Simulation summary

Rb2CuBr3Cl (Amm2) by DFT-PBEsol (remark: not the ground state) → elastic Debye temperature θ$_{D}$ 139.4 K
cinnabar-type CdTe (P3$_{1}$21, no. 152), [1-100] axis strained by +1%, remaining dimensions unchanged by DFT-r2SCAN (remark: without LO-TO splitting) → highest-frequency Γ mode without LO–TO splitting 158 cm-1 [experimental value: unstrained CdTe (F-43m): highest zone-centre phonon 141 cm⁻¹ (Raman scattering)]
Pd$_{3}$In (Pm-3m, no. 221) by DFT-PBEsol → ρ(300 K) 10.6 μΩ-cm
TaPt$_{2}$Cu (I4/mmm, no. 139) by DFT-r2SCAN → near-Fermi-level density of states (DOS, window half-width ≈ 0.2 eV) 0.342 states/eV per atom, mean Fermi velocity ⟨v$_{F}$⟩ 3.240 10⁵ m/s, ħω_p (directional average) 2.735 eV, basal-plane Drude plasma energy ħω_p 2.577 eV, c-axis Drude plasma frequency 3.026 eV, orientationally averaged ρλ figure of merit 28.71 10⁻¹⁶ Ω m²
KCu$_{3}$Se$_{2}$ (P-3m1, no. 164) by evGW@r²SCAN → theoretical band-gap energy 1.89 eV
Ni4AlGe3 (Im-3m) by RPA@r²SCAN → enthalpy of formation -0.13 eV atom⁻¹
YAlSi$_{2}$ (P-3m1, no. 164) by SevenNet-l3i5 (machine-learned potential) → isotropic shear modulus μ (Hill approximation) 19.09 GPa, VRH Young's modulus 53.09 GPa, single-crystal elastic constant C11 109.7 GPa, single-crystal elastic constant C12 81.62 GPa, single-crystal elastic constant C13 63.73 GPa, single-crystal elastic constant C33 96.24 GPa
TeSe3O8 (Ama2), -3% uniaxial strain along [010] by rVV10 → strain energy per atom 1.238 meV atom⁻¹, uniaxial stress (tension positive) -0.879 GPa
BaCa2SrTaNbO9 (P3m1) by DFT-PBEsol (remark: doubtful) → directionally averaged hole effective mass (harmonic mean) 1.893 m_0
GaBP$_{2}$ (P-4m2, no. 115), -1.6% axial strain in the [100] direction by evGW@r²SCAN → theoretical smallest direct gap 1.569 eV
CdZn$_{3}$Se$_{3}$Te (P3m1, no. 156) by Stillinger-Weber (force field) → single-crystal elastic constant C44 22.62 GPa, Poisson's ratio (Hill) 0.315, longitudinal sound velocity v$_{l}$ (polycrystalline) 4.354 km/s, transverse elastic wave velocity in the polycrystal 2.265 km/s, elastic Debye temperature θ$_{D}$ 257.3 K
AlB$_{4}$N$_{5}$ (I-4m2, no. 119), external pressure of 2.5 GPa by vdW-DF-cx → theoretical band-gap energy 3.27 eV
NbIrRhPt (Pmmm) by DFT-PBEsol → B$_{0}$ 305 GPa
SrCaO4 (C2) by MACE-MPA-0 (machine-learned potential) → lowest optical-branch frequency at the BZ center (negative for an imaginary mode) 118.3 cm-1
Sc2Ti2O7 (C2/m) by DFT (LDA) (remark: doubtful: it includes the strain energy of another functional's geometry) → enthalpy of formation -3.61 eV atom⁻¹
BaIBr (F-43m) by LAK (remark: doubtful: it includes the strain energy of another functional's geometry) → alloy formation enthalpy from the Fm-3m parent compounds BaI$_{2}$ and BaBr$_{2}$ 29.82 meV atom⁻¹
LiAuAl$_{2}$S$_{4}$ (I-4, no. 82) by DFT-HSE06 → theoretical smallest direct gap 3.378 eV
Cu$_{5}$Ga (Cmmm, no. 65) by DFT-PBEsol → near-Fermi-level density of states (DOS, window half-width ≈ 0.2 eV) 0.323 states/eV per atom, isotropic shear modulus μ (Hill approximation) 48.57 GPa, VRH Young's modulus 132.1 GPa, Poisson's ratio (Hill) 0.360, longitudinal sound velocity v$_{l}$ (polycrystalline) 4.937 km/s, transverse elastic wave velocity in the polycrystal 2.311 km/s
Sc$_{4}$S (R-3m, no. 166) by DFT-r2SCAN → a 3.434 Å, cell parameter along the c axis 33.52 Å, mass per unit volume 3.083 g cm⁻³, average nearest-neighbor distance ⟨d$_{NN}$⟩ 2.855 Å
HfGeSe$_{4}$ (I4$_{1}$/a, no. 88) by SevenNet-l3i5 (machine-learned potential) → single-crystal elastic constant C44 22.13 GPa, Poisson's ratio (Hill) 0.359, longitudinal sound velocity v$_{l}$ (polycrystalline) 3.892 km/s, transverse elastic wave velocity in the polycrystal 1.824 km/s, elastic Debye temperature θ$_{D}$ 213.1 K
Ba2IrZnN (P4/mmm), +2% uniaxial strain along [110] by DFT-PBEsol (remark: without LO-TO splitting) → highest-frequency Γ mode without LO–TO splitting 824 cm-1
CsKRb3F5 (Cm) by DFT-PBEsol → mean high-frequency relative permittivity 2.193, directionally averaged long-wavelength refractive index 1.481
TiRuAl$_{5}$ (P4/mmm, no. 123) by DFT-PBEsol → B$_{0}$ 121 GPa
Cd$_{3}$Zn$_{2}$Se$_{2}$Te$_{3}$ (Imm2, no. 44) by DFT (LDA) → V/N 28.5 Å^3/atom